Li2SrMn2N2 (I41/amd): calculated and measured properties

Band gap: calculated: r2SCAN 0.00 eV | expt.: 0 eV (tetragonal, Li4SrN2-type, metallic, no gap)